First-principles data

| Formula | Space group | Case | Theory | Remark | Result | experiment |
|---|---|---|---|---|---|---|
| Tl<sub>2</sub>HgS<sub>2</sub> | P2<sub>1</sub>/c | treated as non-magnetic | r²SCAN+rVV10 | - | density 8.09 g/cm³; cohesion energy 2.64 eV per atom | - |
| Pd<sub>2</sub>PtGa<sub>6</sub> | P-3m1 | - | r²SCAN, for the best-conducting or the mean polarisation | above a zero of ε1 at 2.91 eV that is too damped to count | lowest plasmon energy for the most conductive or the average polarisation 14.83 eV | - |
| BiAsTeSe<sub>2</sub> | R3m | - | r²SCAN+rVV10 | - | enthalpy of formation -0.2 eV per atom | - |
| BaMg(CO3)2 | R-3m | - | r²SCAN, of the electrons alone, at long wavelengths | - | index of refraction (n) 1.642; Δn 0.178 | refractive index 1.694 (at 589 nm, in the basal plane, 298 K, immersion) |